Calculated properties

At the DD-RSH-CAM level, NaAgTe in Cmme shows a calculated band gap of 2.9 eV.
According to PBEsol, Ag₂PbSiS₂Se₂ in Fmm2 (remark: without LO-TO splitting) has a highest optical phonon frequency at Γ of 494 cm^-1.
According to HSE06+D3, LiI in P3̄m1 ([11̄00] axis strained by +1%, remaining dimensions unchanged) (remark: without LO-TO splitting) has a highest optical phonon frequency at Γ of 285 cm^-1. Experiment gives LiI (Fm-3m) a highest zone-centre phonon of 144 cm⁻¹ (film, far-infrared transmission).
According to PBEsol, AlAs (sheared by +1.5% between the [001] and [110] axes) has a lowest zone-center optical phonon frequency (negative if imaginary) of 351.4 cm^-1, a κl,avg (300 K) of 74.02 W/m·K and a Tr(κL)/3 at room temperature with zero isotopic mass variance of 74.02 W/m·K. In experiments on unstrained AlAs (F-43m), the thermal conductivity is 90 W/(m K) (300 K, lattice part).
At the PBEsol level, V₂Cr₃ in I4/mmm (+1% biaxial (110) strain at constant perpendicular cell length) shows a lowest zone-center optical phonon frequency (negative if imaginary) of 131.3 cm^-1.
At the SCAN level, FrNa₂AsS₄ in I4̄2m (+1.5% biaxial strain parallel to (100)) shows a calculated band gap of 2.4 eV.
According to SevenNet-0 (machine-learned potential), Cs₂NaNbSe₄ in I4̄2m has a lowest zone-center optical phonon frequency (negative if imaginary) of 28.27 cm^-1.
According to PBEsol, LaZn₄Si₃ in P4/mmm has an elastic constant C33 of 161.8 GPa, an elastic constant C44 of 71.80 GPa, a VRH Poisson's ratio of 0.259, a polycrystalline longitudinal elastic wave velocity vl of 5.245 km/s, a polycrystalline transverse sound velocity of 2.992 km/s and an elastic-constant Debye temperature TD of 381.6 K.